Compound; Symmetry; System; Theory; Remark; Calculated E_g (direct) [eV]; expt.
SnZnSSe; P6̄m2; -; PBE0; -; 2.262; -
ScGe₂SbS₅; P3m1; -; r²SCAN; -; 0.918; -
ordered Si₀.₅Sn₀.₅; P6₃mc; -; GW (G0W0@PBE); -; 0.575; -
PbO; P6₃mc; -; HSE06@PBE; -; 2.775; PbO (P4/nmm): smallest direct gap 2.84 eV (300 K, optical absorption)
SnO; Pmn2₁; +2.4% (010) biaxial strain, out-of-plane dimension fixed; HSE06@PBE; -; 2.997; unstrained SnO (P4/nmm): smallest direct gap 2.27 eV
high quartz (SiO₂); -; +2% (0001) biaxial strain, out-of-plane dimension fixed; GGA-PBE; -; 5.557; unstrained SiO2 (P42/mnm): optical gap 8.75 eV (single crystal, 290 K, optical absorption threshold)
GeSSe; -; two-dimensional structure; HSE; -; 1.388; -
ilmenite-type LiNbO₃; R3̄; -2.25% (0001) biaxial strain, out-of-plane dimension fixed; HSE06@PBE; -; 5.881; unstrained LiNbO3 (R3c): smallest direct gap 4.0 eV (single crystal, 298 K, direct transition)
ordered Cd₂N₃I₀.₅Cl₀.₅; C2; -; vdW-DF-cx; doubtful: the gap is so narrow that the bands may be crossed or inverted; 0.310; -
4H-SiC; P63mc; +1.5% biaxial strain in the (0001) plane, other dimensions held; r²SCAN; -; 3.819; unstrained SiC (3C, F-43m): smallest direct gap 6.0 eV (298 K)
LaAgO2; P63/mmc; -; GGA-PBE; -; 2.944; -
BiSb₃Se₃Te₃; -; two-dimensional structure; PBE+D3(BJ); -; 1.170; -
Cu₂O; Pn3̄m; -; HSE; -; 2.213; band gap 2.1 eV (direct)
PbZrO3; Pm-3m; on the lattice of PbTiO3; SCAN; -; 2.771; -
cubic SrTiO₃; -; ε_[001] = +1%, uniaxial; DFT-LDA; -; 2.076; unstrained SrTiO3 (perovskite, Pm-3m): smallest direct gap 3.75 eV (ellipsometry)
CdScS₂Cl; P2/m; -; HSE; -; 2.027; -
CuBr; Fm-3m; -; HSE03; -; 3.411; CuBr (F-43m): band gap 3.0 eV
CdAs₂; I4₁22; -1% equibiaxial strain in (001); DFT-LDA; doubtful: the gap is so narrow that the bands may be crossed or inverted; 0.789; -
AlB₃N₄; P6̄m2; at p = 8 GPa; r2SCAN+D3(BJ); -; 4.217; -
NaMgAs; P4/nmm; ε_[100] = -1%, uniaxial; HSE; -; 1.774; -
ordered Zn₀.₅Cd₀.₂₅Hg₀.₂₅Se; P4̄2m; -; GGA-PBEsol; doubtful: the gap is so narrow that the bands may be crossed or inverted; 0.099; -
Cs₂SnBr₂I₄; Imm2; ε_[001] = -0.8%, uniaxial; PW91; -; 0.494; Cs2SnBr2I4 (alloy, Fm-3m): band gap 1.4 eV (film, from diffuse reflectance spectra)
MgO; Fm3̄m; -; DFT-LDA; -; 4.843; band gap 7.67 eV (ground-state structure, not zinc-blende)
ordered GeS₀.₅Se₀.₂₅Te₀.₂₅; Cm; ε_[001] = -1.5%, uniaxial; HSE06@PBE; -; 0.626; -